Computed values

Calculations on cubic germanium telluride in Fm-3m, No. 225 (P = 4 GPa) with HSE06 (remark: doubtful) yield a calculated minimum direct band gap of 0.256 eV.

Calculations on TaW4Mo4 in I4/mmm, No. 139 with LDA yield a cell volume per atom of 15.5 Å³ per atom.

Calculations on hexagonal strontium nickelate in P6_3/mmc, No. 194 ((11-20)-plane biaxial strain: +2.4%) with AM05 yield a strain energy per atom of 9.553 meV per atom and a mean biaxial stress (tension positive) of 5.208 GPa.

With PBEsol, we obtain for PbHg2SSe2 in Cmc2_1, No. 36 (remark: without LO-TO splitting) a highest-frequency Γ mode without LO–TO splitting of 251 1/cm.

With r²SCAN, we obtain for Ge2SnSiO8 in Pmmm a hole effective mass (harmonic mean over directions) of 1.480 m0, a Voigt–Reuss–Hill shear modulus of 139.6 GPa, a Young's modulus (Voigt–Reuss–Hill average) of 353.7 GPa, an isotropic Poisson ratio (VRH) of 0.267 and a longitudinal wave speed c_L in a polycrystal of 8.543 km/s.

Calculations on AlO2 in P-1, No. 2 with r2SCAN+D3(BJ) yield a calculated minimum direct band gap of 3.157 eV.

With HSE06, we obtain for Ga4BP5 in R3m, No. 160 an E_f of -0.35 eV atom⁻¹.

With r²SCAN, we obtain for ordered Sr0.75Ca0.25Ag2 in C2, No. 5 (P = 0.5 GPa) a maximum first-shell bond length around silver of 3.519 Å and a volume strain ε_V of -1.010 %.

Calculations on Ga4Al3InAs6Sb2 in Cm, No. 8 (ε_[100] = -1.2%, uniaxial) with r²SCAN yield a hole effective mass (harmonic mean over directions) of 0.145 m0, a strain energy per atom of 1.208 meV per atom and a σ_uniaxial (tensile > 0) of -1.247 GPa.

With HSE06, we obtain for HfZr2CrC4 in P-1, No. 2 (C2/m configuration) a calculated VBM–CBM gap of 0.00 eV.

With r²SCAN, we obtain for NbRuCo in P6_3/mmc, No. 194 a DOS within ~0.2 eV of E_F of 0.683 states/eV per atom, a Voigt–Reuss–Hill shear modulus of 108.9 GPa, a Young's modulus (Voigt–Reuss–Hill average) of 287.2 GPa, a C11 of 452.6 GPa, a C12 of 187.5 GPa and a C13 of 161.9 GPa.

Calculations on CsRb3P2F10 in Pmm2, No. 25 with r²SCAN yield a crystal density of 3.419 g/cm^3, a nearest-neighbor distance averaged over all atoms of 2.076 Å, a lattice parameter a of 6.180 Å, a lattice parameter b of 6.247 Å, a c-axis length of 8.067 Å and an average first-shell bond length around the F site of 1.798 Å.

With CHGNet 0.3.0 (machine-learned potential), we obtain for AlB2-type manganese diboride (remark: not the ground state) a compression modulus of 324 GPa. As measured, it has a bulk modulus of 169.9 GPa (powder, X-ray diffraction in a diamond anvil cell).

With PBEsol, we obtain for Ca4MgTe5 in R-3m, No. 166 (P = 1.5 GPa) an electron effective mass of 0.35 m0.

With PET-OMAD-S+D3(BJ) (machine-learned potential), we obtain for ordered Hg0.25Zn0.75Te in I-42m, No. 121 an E_f of -0.24 eV atom⁻¹.

With HSE06, we obtain for Ba2MgZnAs4 in I-4m2, No. 119 a calculated minimum direct band gap of 0.277 eV.

Calculations on Ti3TaTl2C2 in P3m1 with r²SCAN yield a cell volume per atom of 15.4 Å³ per atom.

Calculations on ZnOsPd6 in P4/mmm, No. 123 with MACE-MPA-0 (machine-learned potential) yield a frequency of the lowest Γ-point optical mode (negative values denote imaginary frequencies) of 89.12 1/cm.

Calculations on CuMnOF3 in P2_1, No. 4 with r²SCAN yield a net magnetization of 0.00 Bohr magnetons per atom.

With PBEsol+SOC, we obtain for VCo2Pb in I4/mmm, No. 139 (in the unit cell of VCo2Ge) a DOS within ~0.2 eV of E_F of 1.439 states/eV per atom, a max. atomic spin moment m_s of 0.717 Bohr magnetons and a largest single-atom μ_orb (magnitude) of 0.024 Bohr magnetons.

Calculations on LiBaCoH6 in F-43m with r2SCAN-L yield an E_f of -0.42 eV atom⁻¹.

With r²SCAN, we obtain for NaGaHfTe4 in Cm, No. 8 a crystal density of 5.728 g/cm^3, a nearest-neighbor distance averaged over all atoms of 2.829 Å, a lattice parameter a of 15.44 Å, a lattice parameter b of 4.023 Å, a c-axis length of 7.368 Å and a ∠(a, c) of the conventional cell of 98.07 °.

With PBEsol, we obtain for ordered Si0.5Ge0.5O2 in I-4, No. 82 an E_f of -2.19 eV atom⁻¹.

With PET-OMat-S (machine-learned potential), we obtain for VCu5 in Cmmm a cell volume per atom of 12.3 Å³ per atom.

Calculations on PdSiS2Se in C2/m, No. 12 with r2SCAN+rVV10 yield an electron effective mass of 0.46 m0.

With TASK, we obtain for 9R perovskite barium metasilicate a calculated VBM–CBM gap of 5.65 eV.

Calculations on LiCrS2 in C2/m (at 6 GPa) with PBEsol yield a calculated VBM–CBM gap of 0.49 eV.

With WC, we obtain for NbCu7 in Fm-3m, No. 225 an E_f of 0.24 eV atom⁻¹.

With HSE06, we obtain for La3RhPd2Ga3 in P-62m a calculated VBM–CBM gap of 0.00 eV.

With PBEsol, we obtain for lead sulfide in Amm2, No. 38 ((001)-plane biaxial strain: +1.5%) a cell volume per atom of 29.3 Å³ per atom. As measured, unstrained PbS (Fm-3m) has a volume of 26.06 Å³/atom (250 K, diffraction).

Calculations on KAgO2 in Pmmm, No. 47 ((001)-plane biaxial strain: -3%) with HSE12 yield a calculated minimum direct band gap of 3.445 eV.

Calculations on C16H8F6O6S2 in P-1, No. 2 (P = 0.5 GPa) with r2SCAN+D3(BJ) (remark: doubtful) yield an electron effective mass of 2.47 m0.